CoSiO3 orthopyroxene: calculated and measured properties

### Volume
| source | value | notes |
|---|---|---|
| measured | 10.62 Å³/atom | diffraction |
| r²SCAN+U | 10.64 Å³/atom | calculated |
| DFT-HSE06 | 10.77 Å³/atom | calculated |
| DFT-r2SCAN | 10.55 Å³/atom | calculated |

### Density
| source | value | notes |
|---|---|---|
| measured | 4.222 g/cm³ | orthopyroxene |
| r²SCAN+U | 4.21 g/cm³ | calculated |
| DFT-r2SCAN | 4.25 g/cm³ | calculated |
| DFT-HSE06 | 4.16 g/cm³ | calculated |